According to PBE, orthorhombic intermetallic Ti<sub>4</sub>Fe<sub>5</sub>CoGa<sub>2</sub> (space group No. 38) (remark: doubtful) has an average volume per atom of 13 Å³/atom.
In the lab, SiC (R3m) shows a volume of 10.33 Å³/atom (diffraction). According to LDA, hexagonal SiC (silicon carbide) (space group No. 187) has an average volume per atom of 13 Å³/atom.
When CuAlO2 (P63/mmc) is measured, the volume is 9.99 Å³/atom (diffraction). According to SevenNet-l3i5 (machine-learned potential), 2H-copper aluminum oxide (space group No. 194) has an average volume per atom of 10 Å³/atom.
When Ta2O5 (Pmmm) is measured, the volume is 12.73 Å³/atom (diffraction). At the revPBE level, orthorhombic Ta<sub>2</sub>O<sub>5</sub> (tantalum pentoxide) (space group No. 59) shows an average volume per atom of 14 Å³/atom.
According to PET-OMat-S+D3(BJ) (machine-learned potential), rhombohedral BiSb<sub>7</sub>Te<sub>12</sub> (space group No. 160) has an average volume per atom of 32 Å³/atom.
At the LDA level, monoclinic vanadium tin sulfide (VSnS<sub>4</sub>) (space group No. 12) shows an average volume per atom of 19 Å³/atom.
According to PBEsol, monoclinic tungsten carbide (W<sub>6</sub>C<sub>5</sub>) (space group No. 12) has an average volume per atom of 11 Å³/atom.
According to r2SCAN+D3(BJ), GaAlP2 (space group Cm) has an average volume per atom of 20 Å³/atom.
Experimentally, NbC (Fm-3m) has a volume of 11.16 Å³/atom (diffraction). At the PET-OMat-S (machine-learned potential) level, rocksalt niobium carbide shows an average volume per atom of 11 Å³/atom.
In the lab, MgSiO3 (Pbca) shows a volume of 10.39 Å³/atom (diffraction). According to rigid-ion Morse (force field), high-temperature clinoenstatite (magnesium metasilicate) (space group No. 15) has an average volume per atom of 11 Å³/atom.
In the lab, TiO2 (P42/mnm) shows a volume of 10.39 Å³/atom (300 K, diffraction). At the CHGNet 0.3.0 (machine-learned potential) level, TiO2 (space group Pnma) shows an average volume per atom of 17 Å³/atom.
According to rigid-ion Morse (force field), MgZnO2 (space group P3m1) has an average volume per atom of 12 Å³/atom.
According to SevenNet-l3i5 (machine-learned potential), monoclinic Ga<sub>4</sub>In<sub>2</sub>AsP<sub>5</sub> (space group No. 8) has an average volume per atom of 23 Å³/atom.
At the WC level, monoclinic SnGeSi<sub>4</sub>O<sub>12</sub> (space group No. 5) shows an average volume per atom of 13 Å³/atom.
According to AM05, Al3GaTe2Se2 (space group C2) has an average volume per atom of 25 Å³/atom.
At the MACE-MPA-0 (machine-learned potential) level, orthorhombic tantalum niobium germanide (TaNb<sub>2</sub>Ge<sub>6</sub>) (space group No. 21) shows an average volume per atom of 16 Å³/atom.
According to SevenNet-l3i5 (machine-learned potential), orthorhombic Ti<sub>2</sub>Hf<sub>2</sub>CN (space group No. 65) has an average volume per atom of 14 Å³/atom.
In experiments on ScAlO3 (Pnma), the volume is 9.30 Å³/atom (diffraction). According to rigid-ion Morse (force field), rhombohedral ScAlO<sub>3</sub> (scandium aluminate) (space group No. 148) has an average volume per atom of 10 Å³/atom.
According to MACE-MPA-0 (machine-learned potential), AlAuNi₂Sb₂ (space group R3m, No. 160) has an average volume per atom of 18 Å³/atom.
Measurements on PtSi (Pnma) find a volume of 14.95 Å³/atom (diffraction). According to PBEsol, orthorhombic platinum silicide has an average volume per atom of 15 Å³/atom.
According to PBEsol, NiPt (space group R-3m) has an average volume per atom of 13 Å³/atom.
In experiments on NaCuO2 (C2/m), the volume is 11.45 Å³/atom (diffraction). At the LDA level, monoclinic NaCuO<sub>2</sub> (sodium cuprate(III)) (space group No. 12) shows an average volume per atom of 11 Å³/atom.
According to r2SCAN, hexagonal intermetallic CaCu<sub>4</sub>Pt (space group No. 187) has an average volume per atom of 15 Å³/atom.
According to SevenNet-l3i5 (machine-learned potential), monoclinic tungsten molybdenum chromium nitride (W<sub>2</sub>MoCrN<sub>4</sub>) (space group No. 8) has an average volume per atom of 10 Å³/atom.
According to PBE, monoclinic Mg<sub>5</sub>HgS<sub>4</sub>Se<sub>2</sub> (space group No. 8) has an average volume per atom of 25 Å³/atom.
According to PBE, trigonal potassium sodium niobium oxide (K<sub>2</sub>NaNb<sub>3</sub>O<sub>9</sub>) (space group No. 156) has an average volume per atom of 13 Å³/atom.
According to PBEsol, tetragonal vanadium niobium oxide (VNbO<sub>4</sub>) (space group No. 119) has an average volume per atom of 12 Å³/atom.
At the PBE level, orthorhombic magnesium germanium nitride (space group No. 33) shows an average volume per atom of 12 Å³/atom.
At the PBEsol level, monoclinic ordered Sn<sub>0.25</sub>Si<sub>0.75</sub>O<sub>2</sub> (space group No. 12) shows an average volume per atom of 9 Å³/atom.
According to LDA, monoclinic ordered Al<sub>0.125</sub>In<sub>0.25</sub>Ga<sub>0.625</sub>As (space group No. 8) has an average volume per atom of 24 Å³/atom.
In the lab, SnSb (Fm-3m) shows a volume of 28.79 Å³/atom (diffraction). According to PBE, rock-salt SnSb (space group Fm-3m) has an average volume per atom of 30 Å³/atom.
According to PET-OMat-S (machine-learned potential), monoclinic intermetallic W<sub>5</sub>Mo<sub>2</sub> (space group No. 12) has an average volume per atom of 16 Å³/atom.